* HfZr2Pd [P4/mmm]: r2SCAN meta-GGA energy of formation -0.4 eV/atom
* MgO (magnesium oxide) [P3m1]: GGA-PBEsol volume 12 Å³/atom; vs lab value: MgO (Fm-3m): volume = 9.35 Å³/atom (300 K, diffraction)
* Pb3Sn2S4Se [R3m], +1.6% biaxial strain in the (0001) plane: GGA-PBEsol lowest optical phonon at the zone centre (negative if imaginary) 15.64 cm⁻¹
* AgGa2PSe2 [I-4m2]: PET-MAD-S 1.6 (machine-learned potential) bulk modulus 60 GPa
* RuSn [P6_3/mmc]: r2SCAN meta-GGA lowest optical phonon at the zone centre (negative if imaginary) 116.3 cm⁻¹
* In4GaP2As3 [R3m]: PET-OMat-S (machine-learned potential) volume 27 Å³/atom
* Pt2NiGa [P4/mmm], +6.75% shear strain between [001] and [100]: LDA (VWN) density of states within about 0.2 eV of the Fermi level 0.930 states/eV per atom, mean Fermi velocity 2.731 10⁵ m/s, largest spin moment on one atom 0.000 μB
* Cu4Co4Pt2MnNi [I4/mmm]: MACE-MPA-0 (machine-learned potential) volume 13 Å³/atom
* Ti3WO8 [Immm]: r2SCAN+D3(BJ)-ATM density of states within about 0.4 eV of the Fermi level 0.389 states/eV per atom, spin polarisation near the Fermi level 55.72 %, largest spin moment on one atom 0.583 μB
* V3HfCN3 [I4mm]: GGA-PBEsol volume 9 Å³/atom
* NbRh [P2/m]: PET-OMat-S (machine-learned potential) lowest optical phonon at the zone centre (negative if imaginary) 83.22 cm⁻¹
* BaF2 [P-62m]: GGA-PBEsol energy relative to the fluorite structure 36.93 meV/atom